Formula & Space group & lab value & Method & Result \\
\hline
cuprostibite (Cu$_2$Sb) & - & volume 16.28 Å³/atom (diffraction) & optB88-vdW & V/N 16.8 Å^3/atom \\
MoVO$_5$ & P4/n, No. 85 & ordered moment 0.41 μB (for V, 2 K, neutron powder diffraction) & HSE06 & spin magnetic moment of V 0.66 μ_B \\